Computed values

* CsAgSiC (Ama2): r²SCAN+D3(BJ) (remark: doubtful: it relaxed to a cell whose proportions differ from the given one's by over 8%) V/N 34.8 A^3/atom
* AgInSc2 (P4/mmm, no. 123): PET-OMat-S (machine-learned potential) V/N 21.6 A^3/atom
* Co2Ta3W (Fmm2, no. 42), -1.5% biaxial strain in the (001) plane: hybrid DFT (HSE06) V/N 14.7 A^3/atom
* BaBi2O6Zr (R-3, no. 148): MACE-MPA-0 (machine-learned potential) V/N 18.1 A^3/atom
* PdGa (Pnma): DFT (PBEsol) V/N 14.9 A^3/atom; vs observed: PdGa (P213): volume 14.68 Å³/atom (295 K, diffraction)
* Co2AgAl (P3m1): EAM (force field) V/N 14.0 A^3/atom
* Si3C (P3m1): Tersoff (force field) V/N 14.4 A^3/atom
* Ag2In2S3Se (C2, no. 5), +1.5% biaxial strain in the (001) plane: SevenNet-l3i5 (machine-learned potential) V/N 26.5 A^3/atom
* zinc-blende indium antimonide (F-43m, no. 216): LAK V/N 37.6 A^3/atom; vs observed: volume 33.85 Å³/atom (diffraction)
* ScNi4Sb (F-43m): r²SCAN+rVV10 V/N 13.2 A^3/atom
* YLuPdZnO6 (R3): BEEF-vdW V/N 12.4 A^3/atom
* chalcopyrite silver aluminum sulfide (I-42d, no. 122), at 0.5 GPa: r²SCAN+D3(BJ) V/N 20.7 A^3/atom; vs observed: AgAlS2 (I-42d) at ambient pressure: volume 20.80 Å³/atom (diffraction)
* LaLuCu2O2Se2 (P4mm), -2% biaxial strain in the (100) plane: DFT (PBEsol) V/N 15.9 A^3/atom
* MoSiW (Pmmn, no. 59): optB88-vdW V/N 15.1 A^3/atom
* InAlN2 (Pmc21), -2.4% biaxial strain in the (010) plane: r²SCAN-L V/N 12.4 A^3/atom
* Bi2O4Sr (C2/m, no. 12), +1.5% biaxial strain in the (100) plane: HSE06+D3(BJ) V/N 17.6 A^3/atom